We ran AM05 on fluorite CdF2 (space group Fm-3m) and found that its bulk modulus B0 is 102 GPa. In experiments on it, the bulk modulus is 106 GPa. When C14 TiCr2 (space group P6_3/mmc, #194) is calculated with PET-OMat, Reuss's bound at 300 K, on a structure that the potential relaxed and DFT didn't, the bulk modulus B0 is 189 GPa. In experiments on it, the bulk modulus is 159 GPa (C14). We ran RPA on AlB2-type tantalum diboride (space group P6/mmm, #191) (geometry optimized with r2SCAN) and found that its bulk modulus B0 is 310 GPa. As measured, TaB2 (P6/mmm) has a bulk modulus of 336.3 GPa (AlB2-type hexagonal, powder, equation of state from high-pressure X-ray diffraction). When orthorhombic perovskite NaOsO3 is calculated with r²SCAN+rVV10, the bulk modulus B0 is 171 GPa. When it is measured, the bulk modulus is 152 GPa (orthorhombic perovskite, synchrotron XRD compression to 41 GPa).